Computed values

Crystal; Symmetry; System; Method; Result; experiment
Gd2CoC4; Ibam, No. 72; -; PBE+U; "lattice constant a 7.478 Å; lattice constant b 9.856 Å; lattice constant c 5.117 Å"; -
NaI; Fm-3m; -3% uniaxial strain along [111]; DFT-PBEsol; "lattice constant a 6.378 Å; density 3.841 g/cm³; mean distance to the nearest neighbour 3.189 Å; shortest distance from I to its first shell of neighbours 3.189 Å; longest distance from I to its first shell of neighbours 3.189 Å; mean transverse strain 1.023 %"; "unstrained NaI (NaCl type, Fm-3m): density 3.667 g/cm³ (293 K, X-ray); unstrained NaI (rocksalt, Fm-3m): a = 6.473 Å (298 K)"
Na3HfF8; Cmcm; -4.5% biaxial strain in the (010) plane; DFT-PBE; "lattice constant a 7.186 Å; lattice constant b 14.64 Å; lattice constant c 6.791 Å; density 3.714 g/cm³; mean distance to the nearest neighbour 2.065 Å; longest distance from Hf to its first shell of neighbours 2.017 Å"; -
ordered In0.75Ga0.25N; P3m1, No. 156; -; DFT-PBEsol; "lattice constant a 3.448 Å; lattice constant c 11.24 Å; density 6.747 g/cm³; mean distance to the nearest neighbour 2.072 Å; shortest distance from Ga to its first shell of neighbours 1.929 Å; longest distance from Ga to its first shell of neighbours 2.066 Å"; -
TiReTe4; P-6m2, No. 187; -; rev-vdW-DF2; "lattice constant a 3.681 Å; lattice constant c 13.44 Å; density 7.838 g/cm³; mean distance to the nearest neighbour 2.744 Å"; -
IrMn; P4/mmm, No. 123; (001)-plane biaxial strain: -1.2%; DFT-PBEsol; "lattice constant a 2.632 Å; lattice constant c 3.608 Å; density 16.42 g/cm³; mean distance to the nearest neighbour 2.592 Å; shortest distance from Ir to its first shell of neighbours 2.592 Å; longest distance from Ir to its first shell of neighbours 2.632 Å"; unstrained IrMn (P4/mmm): a = 2.726, c = 3.643 Å (diffraction)
HfSnO4; Cmmm, No. 65; (001)-plane biaxial strain: +1.6%; DFT-PBEsol; "lattice constant a 6.882 Å; lattice constant b 6.934 Å; lattice constant c 3.163 Å; density 7.946 g/cm³; mean distance to the nearest neighbour 2.077 Å; shortest distance from Sn to its first shell of neighbours 2.084 Å"; -
Sr3HfMn2O9; P4mm; -2.25% biaxial strain in the (001) plane; DFT-r2SCAN; "lattice constant a 3.861 Å; lattice constant c 11.93 Å; density 6.490 g/cm³; mean distance to the nearest neighbour 2.047 Å; shortest distance from Sr to its first shell of neighbours 2.581 Å; longest distance from Sr to its first shell of neighbours 3.152 Å"; -
monoclinic LiVO3; C2/c; +1.5% uniaxial strain along [001]; DFT-PBEsol; "lattice constant a 10.21 Å; lattice constant b 8.238 Å; lattice constant c 5.913 Å; density 3.042 g/cm³; mean distance to the nearest neighbour 1.738 Å; shortest distance from Li to its first shell of neighbours 1.975 Å"; "LiVO3 (C2/c): a = 10.155, b = 8.421, c = 5.881 Å (powder XRD, on the paper's own axes); unstrained LiVO3 (monoclinic, C2/c): density 3.0005 g/cm³"
Co2CuPtAl4; P1, No. 1; +0.8% [001] uniaxial strain; DFT-r2SCAN; "lattice constant a 4.657 Å; lattice constant b 4.670 Å; lattice constant c 4.727 Å; density 7.826 g/cm³; mean distance to the nearest neighbour 2.411 Å; shortest distance from Pt to its first shell of neighbours 2.480 Å"; -
ordered Ge0.25Si0.75; Pmn2_1, No. 31; (010)-plane biaxial strain: +3%; DFT-PBEsol; "lattice constant a 3.998 Å; lattice constant b 7.660 Å; lattice constant c 5.647 Å; density 3.013 g/cm³; mean distance to the nearest neighbour 2.381 Å; shortest distance from Ge to its first shell of neighbours 2.417 Å"; -
In2Ga2PAs3; Pm, No. 6; (001)-plane biaxial strain: -2.4%; DFT-PBEsol; "lattice constant a 5.658 Å; lattice constant b 4.004 Å; lattice constant c 8.400 Å; density 5.452 g/cm³; mean distance to the nearest neighbour 2.439 Å; shortest distance from P to its first shell of neighbours 2.357 Å"; -
Hf3Zr2N5; Immm; -2% biaxial strain in the (100) plane; DFT-r2SCAN; "lattice constant a 3.256 Å; lattice constant b 4.452 Å; lattice constant c 15.75 Å; density 11.46 g/cm³; mean distance to the nearest neighbour 2.226 Å; shortest distance from N to its first shell of neighbours 2.226 Å"; -
Ti3GeO8; P3m1, No. 156; (11-20)-plane biaxial strain: +1%; DFT-PBEsol; "lattice constant a 5.872 Å; lattice constant c 9.657 Å; density 2.006 g/cm³; mean distance to the nearest neighbour 1.786 Å; shortest distance from O to its first shell of neighbours 1.760 Å; longest distance from O to its first shell of neighbours 1.818 Å"; -
WPtS2Se2; C2/m, No. 12; external pressure of 3 GPa; r2SCAN+rVV10; "lattice constant a 12.03 Å; lattice constant b 3.445 Å; lattice constant c 6.306 Å; density 8.623 g/cm³; mean distance to the nearest neighbour 2.429 Å; shortest distance from Pt to its first shell of neighbours 2.403 Å"; -
La2Ir2Ga3Sb3; Cm, No. 8; (001)-plane biaxial strain: -1%; DFT-PBE; "lattice constant a 11.53 Å; lattice constant b 4.598 Å; lattice constant c 9.365 Å; density 8.899 g/cm³; mean distance to the nearest neighbour 2.656 Å; shortest distance from Ir to its first shell of neighbours 2.428 Å"; -
WSn3O8; Pmmm, No. 47; (100)-plane biaxial strain: -0.5%; DFT-PBEsol; "lattice constant a 3.187 Å; lattice constant b 6.721 Å; lattice constant c 6.821 Å; density 7.591 g/cm³; mean distance to the nearest neighbour 2.032 Å; shortest distance from W to its first shell of neighbours 1.939 Å"; -
InAl2Sb3; P3m1, No. 156; -; DFT-PBEsol; "lattice constant a 4.415 Å; lattice constant c 21.84 Å; density 4.812 g/cm³; mean distance to the nearest neighbour 2.688 Å"; -
RbErFeSe3; Cmcm, No. 63; -; DFT-PBE; "lattice constant a 4.108 Å; lattice constant b 15.64 Å; lattice constant c 10.73 Å"; -
CuIn5Se8; F-43m, No. 216; -; DFT-r2SCAN; "lattice constant a 11.27 Å; density 5.898 g/cm³; mean distance to the nearest neighbour 2.596 Å"; -
monoclinic HfO2; -; +3% [010] uniaxial strain; DFT-PBE; "lattice constant a 5.079 Å; lattice constant b 5.345 Å; lattice constant c 5.261 Å; density 9.919 g/cm³; mean distance to the nearest neighbour 2.095 Å; shortest distance from O to its first shell of neighbours 2.061 Å"; "HfO2 (P21/c): a = 5.117, b = 5.175, c = 5.291 Å (on the paper's own axes); unstrained HfO2 (monoclinic, P21/c): density 10.3 g/cm³ (powder)"
Li2TiO3; C2/c, No. 15; (001)-plane biaxial strain: -2.4%; DFT-PBE; "lattice constant a 5.099 Å; lattice constant b 8.427 Å; lattice constant c 5.094 Å; density 3.573 g/cm³; mean distance to the nearest neighbour 1.985 Å; shortest distance from O to its first shell of neighbours 1.964 Å"; unstrained Li2TiO3 (β, C2/c): density 3.412 g/cm³ (ceramic, biphasic sample, nominal 50 mol% Li2TiO3 in Li4SiO4, XRD Rietveld refinement)
ordered W0.25Mo0.75S2; Pmm2, No. 25; -; r2SCAN+rVV10; "lattice constant a 3.174 Å; lattice constant b 12.43 Å; lattice constant c 5.499 Å; density 5.575 g/cm³; mean distance to the nearest neighbour 2.404 Å; shortest distance from Mo to its first shell of neighbours 2.404 Å"; -
LiCaMg2; P4/mmm, No. 123; (001)-plane biaxial strain: +3.6%; DFT-PBE; "lattice constant a 3.745 Å; lattice constant c 7.685 Å; density 1.473 g/cm³; mean distance to the nearest neighbour 3.187 Å; shortest distance from Ca to its first shell of neighbours 3.474 Å; longest distance from Ca to its first shell of neighbours 3.843 Å"; -